Computed values

r²SCAN gives zinc sulfide (ZnS) (space group P63mc) (uniaxial [1-100] strain of +2.25%, laterally clamped) an average electron effective mass of 0.19 mₑ. As measured, unstrained ZnS (hexagonal (C6v)) has an electron mass of 0.28 m_e (single crystal).

LDA gives CaF2-type PtAl2 a mean atomic volume of 17 Å³ per atom. Experimentally, it has a volume of 17.20 Å³/atom (diffraction).

r²SCAN predicts that perovskite CdTiO3 (space group Pnma) has a Hill-averaged shear modulus G_H of 98.40 GPa, an E_VRH of 255.5 GPa, a polycrystalline Poisson's ratio ν (Hill average) of 0.298, a longitudinal wave speed c_L in a polycrystal of 7.370 km s⁻¹ and a v_t (polycrystal) of 3.951 km s⁻¹. Experimentally, it has a shear modulus of 98 GPa (perovskite, isotropic aggregate value), a longitudinal speed of sound of 7.22 km/s (perovskite structure, polycrystal, bulk density 6.331 g/cm3) and a transverse speed of sound of 3.99 km/s (perovskite, isotropic aggregate value).

HSE06 predicts that Zn4SSeTe2 (space group P-4m2) has a calculated bandgap of 2.0 eV.

TPSS gives RuIr3O8 (space group Immm) a density of states N(E) averaged over approximately E_F ± 0.4 eV of 0.473 states/eV per atom.

TASK predicts that Sn2GeSi5 (space group Amm2) has a harmonic mean of the directional hole effective masses of 0.151 mₑ.

r²SCAN gives titanium iridium germanide (TiIrGe) (space group P-62m) a mean atomic volume of 15 Å³ per atom.

PBEsol gives the Nb-Ru compound Nb5Ru (space group Cmmm) a mean atomic volume of 17 Å³ per atom.

PBEsol predicts that Au8Zn2Mg (space group C2/m) has a Debye temperature from elastic constants of 193.4 K.

TPSS gives bismuth selenide (Bi3Se4) (space group R-3m) ((0001) in-plane biaxial strain of -1%) a density of states N(E) averaged over approximately E_F ± 0.2 eV of 0.375 states/eV per atom.

vdW-DF2 gives the Ru-Pt-Al compound RuPtAl2 (space group P4/mmm) (remark: without LO-TO splitting) a highest optical phonon frequency at Γ of 288 cm^-1.

LDA gives the Mn-Co-In compound MnCoIn (space group I4mm) a net magnetization of 1.4 Bohr magnetons per atom.

PBEsol gives silver sodium indium sulfide (AgNaIn2S4) (space group I-42m) (remark: doubtful) a harmonic mean of the directional hole effective masses of 0.492 mₑ.

LDA predicts that Cr7Ge (space group Pm-3) (+2% biaxial strain in the (111) plane) has a density of states N(E) averaged over approximately E_F ± 0.2 eV of 0.990 states/eV per atom.

PBEsol predicts that the Rh-Ga compound RhGa (space group P213) ((001) in-plane biaxial strain of -2%) has an elastic strain energy of 11.77 meV per atom and a mean in-plane stress (negative in compression) of -6.643 GPa.

r²SCAN+D3(BJ) gives C6H4Br2O2Se (space group Pc) (remark: doubtful) an average electron effective mass of 1.02 mₑ.